1. beta-Si3N4(0001), 4.4-Å-thick slab: r2SCAN meta-GGA electron affinity 4.46 eV; vs measured: Si3N4 (amorphous): electron affinity = 2.1 eV
2. Ge5Si7 (space group R3): HSE06 hybrid DFT calculated largest energy gap near the Fermi level 0.987 eV, calculated energy separation between the highest filled and lowest empty states 0.987 eV
3. ferrite (Fe): DFT-LDA density of electronic states g(E) within roughly 0.2 eV on either side of the Fermi level 1.041 states/eV per atom, ⟨vF⟩ 3.884 10⁵ m/s, spin polarization near the Fermi level 43.09 %, maximum spin magnetic moment on a single atom 2.102 μB; vs measured: ordered moment = 2.2 μB (for Fe, polarized neutron diffraction)
4. HfSSe (space group P2/m, #10), isolated sheet, 1 layer thick: PBE+D3(BJ) E_f -1.42 eV/atom
5. BaSrHfTiO6 (space group Pmm2, #25): SevenNet-0 (machine-learned potential) (remark: doubtful: the cell and its end members may not have kept one structure) E_mix (ref. BaSrTi2O6 and BaSrHf2O6, both P4mm) 4.361 meV per atom
6. SnTe2 (space group Pa-3), (001) surface, 14.9 Å film: DFT-LDA electron affinity 4.26 eV
7. Pb3S2Se(11-20) (space group P-3m1, #164), 4.3-Å-thick slab: HSE06 hybrid DFT electron affinity 2.91 eV
8. pseudobrookite MgTi2O5(001), 10.1-Å-thick slab: DFT (PBE) calculated minimum direct band gap 2.551 eV; vs measured: bulk MgTi2O5 (pseudobrookite, Cmcm): band gap = 3.4 eV
9. Mo3CrN4 (space group P-3m1, #164), In incorporated on the Cr sublattice, site fraction 1/4: BLYP density of electronic states g(E) within roughly 0.4 eV on either side of the Fermi level 0.483 states/eV per atom
10. Zn5S2Se2Te (space group I-4m2, #119): Stillinger-Weber (force field) C44 31.31 GPa, ν_VRH 0.339, aggregate compressional wave velocity VP 5.045 km/s, polycrystalline shear wave velocity 2.491 km/s, θD from the mean sound velocity 293.4 K
11. InGa4AlSb6 (space group P3m1, #156), Si incorporated on the Ga sublattice (site 4 of 4), site fraction 1/12: DFT (PBE) substitution energy E_sub 1.10 eV
12. Mg6ZnO7 (space group R-3m, #166), N incorporated on the O sublattice (site 2 of 4), x_N = 4.76%: optB88-vdW calculated largest energy gap near the Fermi level 2.928 eV, calculated energy separation between the highest filled and lowest empty states 0.000 eV
13. Cu2FeSnS4 (space group Fmm2, #42), Ga incorporated on the Sn sublattice, site fraction 1/4: DFT (PBEsol) substitution energy E_sub -0.82 eV
14. Au2CuSn (space group P4mm, #99): DFT (PBE) (remark: doubtful: it includes the strain energy of another functional's geometry) E_f 0.03 eV/atom
15. In3AsSb2 (space group P-3m1), P substituting for As, 1 in 4: revTPSS (remark: doubtful: it includes the strain energy of another functional's geometry) substitution energy E_sub 0.15 eV
16. GaAl5P6 (space group P3m1, #156), neutral Al vacancy (site 5 of 5), periodic cell with 36 atoms: DFT (PBEsol) (remark: doubtful: the moment doesn't fit the electron count, so bands are partly filled on this k-mesh) calculated largest energy gap near the Fermi level 1.165 eV, calculated energy separation between the highest filled and lowest empty states 0.000 eV
17. AuBe(001) (space group P2_13, #198), 4.7-Å-thick slab: DFT (PBE) vacuum work function 3.87 eV
18. CuZn (space group R-3m): DFT (PBEsol) atomic volume 12.2 Å³ per atom; vs measured: CuZn (Pm-3m): volume = 12.77 Å³/atom (diffraction)
19. Ta3B2 (space group P4/mbm), neutral Ta vacancy (12-fold site), 30-atom cell: DFT (PBE) average outward movement of the atoms coordinating the defect site -0.028 angstrom, largest displacement magnitude among host-lattice atoms 0.069 angstrom
20. NiAl5(100) (space group C2/m, #12), 13.3-Å-thick slab: DFT-LDA density of electronic states g(E) within roughly 0.2 eV on either side of the Fermi level 0.434 states/eV per atom
21. Sb2Te3 (space group R-3m, #166), isolated sheet, 2-layer-thick film: PBE+D3 electron affinity 3.45 eV
22. In3Ga2P2As3 (space group R3m, #160): r2SCAN meta-GGA lattice parameter along the a axis 4.134 angstrom, c-axis length 50.90 angstrom, mass per unit volume 5.095 g/cm^3, mean NN distance 2.497 angstrom, shortest interatomic distance 2.444 angstrom
23. costibite CoSbS(100) (space group Pmn2_1, #31), 3.6-Å-thick slab: DFT (PBE) ionisation energy 4.80 eV
24. PtSeTe(11-20) (space group P3m1, #156), 7.8-Å-thick slab: DFT (PBE) density of electronic states g(E) within roughly 0.2 eV on either side of the Fermi level 0.647 states/eV per atom